DFT results

Compound & Space group & Method & Volume per atom [Å3/atom] & experiment \\
\hline
CaF2-type Al$_{2}$Pt & - & r²SCAN & 17 & volume 17.20 Å³/atom (diffraction) \\
Zn4TeSe3 & R3m & r2SCAN+rVV10 & 24 & - \\
monoclinic Hf$_{5}$ScN$_{6}$ & #12 & PBEsol & 11 & - \\
tetragonal Au$_{3}$Ag$_{2}$ & #83 & r²SCAN & 17 & - \\